DFT results

We ran GFN1-xTB (tight binding) on Ga6P5As in R3 and found that its lowest optical phonon at the zone centre (negative if imaginary) is 67.24 cm⁻¹.
We ran WC on ordered Sn0.0625Ge0.0625Si0.875 in P-42m (remark: doubtful: it includes the strain energy of another functional's geometry) and found that its formation energy is 0.0 eV per atom.
We ran r2SCAN on Zr2N2O in I4/mmm (remark: doubtful) and found that its electron effective mass is 0.37 electron masses.
We ran r2SCAN on Sn4Ge2Se3Te3 in P2/m (at 2 GPa) and found that its longest distance from Te to its first shell of neighbours is 3.051 Å and its change in volume is -3.611 %.
We ran SCAN on ordered NiGe0.25Si0.75 in P21 (-3% biaxial strain in the (001) plane) and found that its density of states within about 0.4 eV of the Fermi level is 0.251 states/eV per atom.
We ran PBEsol on cubic strontium titanium trioxide (+0.8% biaxial strain in the (001) plane) and found that its calculated smallest direct gap is 2.160 eV. Measurements on unstrained SrTiO3 (perovskite, Pm-3m) find a smallest direct gap of 3.75 eV (ellipsometry).
When SnAgAu2 in Amm2 (+4.5% uniaxial strain along [001]) is calculated with MACE-MPA-0 (machine-learned potential), the volume is 20 Å³ per atom.
We ran r2SCAN on Zr2PbBaO6 in Pmm2 (+3% biaxial strain in the (001) plane, other dimensions held) and found that its mean in-plane stress, positive in tension is 9.077 GPa.
When rock-salt BaS in Fm-3m is calculated with PBE, the calculated band gap is 2.2 eV. Experiment gives it a band gap of 3.78 eV.
We ran MACE-MPA-0+D3(BJ) (machine-learned potential) on ordered Sn0.125Si0.875C in Cm and found that its shear modulus (Hill average) is 142.9 GPa, its Young's modulus (Hill average) is 349.6 GPa, its Poisson's ratio (Hill average) is 0.223, its Vickers hardness (empirical estimate) is 21.57 GPa, its longitudinal speed of sound in a polycrystal is 10.15 km/s and its transverse speed of sound in a polycrystal is 6.055 km/s.
When tetradymite-type Bi2Se2Te (+1.6% uniaxial strain along [11-20]) is calculated with GFN1-xTB (tight binding), the volume is 27 Å³ per atom. In experiments on unstrained Bi2Se2Te (R-3m), the volume is 29.43 Å³/atom (diffraction).
We ran PBEsol on CuInH2O2 in C2 (at 12 GPa) and found that its longest distance from H to its first shell of neighbours is 1.004 Å and its change in volume is -18.31 %.